Computed values

According to DSH, trigonal AlSc<sub>2</sub>In<sub>3</sub>N<sub>6</sub> (P3m1, No. 156) has a computed smallest direct gap of 2.913 eV.
At the optB86b-vdW level, cubic Ir<sub>3</sub>In (Pm-3m, No. 221) shows a bulk elastic modulus of 263 GPa.
According to r2SCAN+rVV10, cubic Y<sub>3</sub>AlN (Pm-3m, No. 221) ((111) biaxial strain, ε = -1.6%) has an electronic DOS in a window of about ±0.2 eV centered on the Fermi energy of 0.383 states/eV per atom, an energy relative to the unstrained structure of 7.553 meV per atom and a mean in-plane stress σ<sub>∥</sub> (positive = tensile) of -3.600 GPa.
At the revPBE0 level, tetragonal LiLa<sub>2</sub>AuO<sub>2</sub>Se<sub>2</sub> (P-4m2, No. 115) shows a computed smallest direct gap of 2.912 eV.
At the DFT-PBEsol level, HfSn3Zr4N2 (Fmmm) (remark: without LO-TO splitting) shows a highest Γ-point phonon frequency of 568 1/cm.
At the rev-vdW-DF2 level, GeS2 (P42/nmc) shows a lowest optical-branch frequency at the BZ center (negative for an imaginary mode) of 49.01 1/cm, a lattice thermal conductivity (κ<sub>xx</sub> + κ<sub>yy</sub> + κ<sub>zz</sub>)/3 at room temperature of 19.54 W/m-K, a lattice thermal conductivity perpendicular to the c axis at room temperature of 28.76 W/m-K, a c-axis component of the lattice thermal conductivity tensor at room temperature of 1.088 W/m-K and an average lattice thermal conductivity of the isotopically pure crystal at room temperature of 20.53 W/m-K.
At the PET-MAD-S 1.6 (machine-learned potential) level, Ti6Ga2BC (Fm-3m) shows a Hill-averaged shear modulus G<sub>H</sub> of 73.45 GPa, a Hill Young's modulus E<sub>H</sub> of 188.4 GPa, a Γ-point frequency of the computational cell's topmost phonon branch of 692.2 1/cm, a mixing enthalpy with respect to Pm-3m Ti<sub>3</sub>GaC and Pm-3m Ti<sub>3</sub>GaB of -3.849 meV per atom, a Voigt-Reuss-Hill Poisson ratio ν<sub>VRH</sub> of 0.283 and a polycrystalline longitudinal sound velocity of 6.919 km s⁻¹.
At the SevenNet-0 (machine-learned potential) level, tetragonal MgTi<sub>2</sub>Cr (P4/mmm, No. 123) shows a lowest optical-branch frequency at the BZ center (negative for an imaginary mode) of 147.3 1/cm.
According to BEEF-vdW, trigonal V<sub>3</sub>CrSe<sub>8</sub> (P-3m1, No. 164) has a net magnetization of 0.44 μ_B/atom.
According to DFT-r2SCAN, orthorhombic sodium fluoborate (under 3 GPa) (remark: without LO-TO splitting) has a highest Γ-point phonon frequency of 1123 1/cm.
According to DFT-HSE06, YScIn2N4 (P2/m) (+2.4% biaxial strain in the (001) plane, other dimensions held) has a computed energy gap of 2.41 eV.
At the DFT-PBEsol level, tetragonal MgHg<sub>3</sub>Se<sub>4</sub> (I-42m, No. 121) (remark: without LO-TO splitting) shows a highest Γ-point phonon frequency of 271 1/cm.
At the DFT-r2SCAN level, orthorhombic Cu<sub>3</sub>PS<sub>4</sub> (copper(I) tetrathiophosphate) (Pmn2<sub>1</sub>, No. 31) ((001) biaxial strain, ε = +0.8%) (remark: without LO-TO splitting) shows a highest Γ-point phonon frequency of 491 1/cm. When unstrained Cu3PS4 (Pmn21) is measured, the highest zone-centre phonon is 539 cm⁻¹ (298 K, A' mode, IR and Raman).
According to DFT (LDA), tetragonal InB<sub>4</sub>N<sub>5</sub> (I-4m2, No. 119) (remark: doubtful) has an electron band mass of 6.06 m_e.
According to DFT-PBEsol, fluorite-type barium difluoride ((001) plane strained biaxially by -3%, remaining dimensions unchanged) has a computed energy gap of 7.05 eV. In experiments on unstrained BaF2 (Fm-3m), the band gap is 10.5 eV.
At the DFT-r2SCAN level, Ni6GeSi2 (P-6) shows an enthalpy of formation of -0.44 eV per atom.
At the TASK level, B2 RuAl (Pm-3m) (-1.2% uniaxial strain along [001]) shows a computed energy gap of 0.00 eV. When unstrained RuAl (Pm-3m) is measured, the band gap is 0 eV (metallic, no gap).
At the DFT-PBEsol level, hexagonal PtZn<sub>2</sub>Ge (P6<sub>3</sub>/mmc, No. 194) shows an elastic stiffness constant C<sub>33</sub> of 247.8 GPa, an elastic stiffness constant C<sub>44</sub> of 23.64 GPa, a Voigt-Reuss-Hill Poisson ratio ν<sub>VRH</sub> of 0.395, a polycrystalline longitudinal sound velocity of 4.037 km s⁻¹, an isotropic aggregate V<sub>S</sub> of 1.682 km s⁻¹ and a Debye temperature from elastic constants of 226.3 K.
According to MACE-MPA-0 (machine-learned potential), Sr2NiO2F2 (I4/mmm) has a Hill-averaged shear modulus G<sub>H</sub> of 41.55 GPa, a Hill Young's modulus E<sub>H</sub> of 103.8 GPa, an elastic stiffness constant C<sub>11</sub> of 128.9 GPa, an elastic stiffness constant C<sub>12</sub> of 69.44 GPa, an elastic stiffness constant C<sub>13</sub> of 32.95 GPa and an elastic stiffness constant C<sub>33</sub> of 103.9 GPa.
At the HSE06+D3(BJ) level, tetragonal SrMnAs (P4/nmm, No. 129) (remark: not the ground state; doubtful: it relaxed to a cell whose proportions differ from the given one's by over 8%; without LO-TO splitting) shows a highest Γ-point phonon frequency of 208 1/cm.
According to DFT-r2SCAN, rhombohedral Ba<sub>3</sub>Sc<sub>4</sub>O<sub>9</sub> (R-3, No. 148) has a static k value of 25.6.
According to DFT-r2SCAN, indium orthovanadate-III has a Hill-averaged shear modulus G<sub>H</sub> of 45.73 GPa, a Hill Young's modulus E<sub>H</sub> of 116.9 GPa, a Voigt-Reuss-Hill Poisson ratio ν<sub>VRH</sub> of 0.278, a polycrystalline longitudinal sound velocity of 5.643 km s⁻¹, an isotropic aggregate V<sub>S</sub> of 3.128 km s⁻¹ and a Debye temperature from elastic constants of 434.6 K.
According to SCAN+rVV10, TiTaIn2 (P4/mmm) has an electronic DOS in a window of about ±0.2 eV centered on the Fermi energy of 0.553 states/eV per atom.
At the DFT-r2SCAN level, monoclinic SnSi<sub>4</sub>C (Cm, No. 8) shows an electronic DOS in a window of about ±0.4 eV centered on the Fermi energy of 0.182 states/eV per atom and a Γ-point frequency of the computational cell's topmost phonon branch of 722.2 1/cm.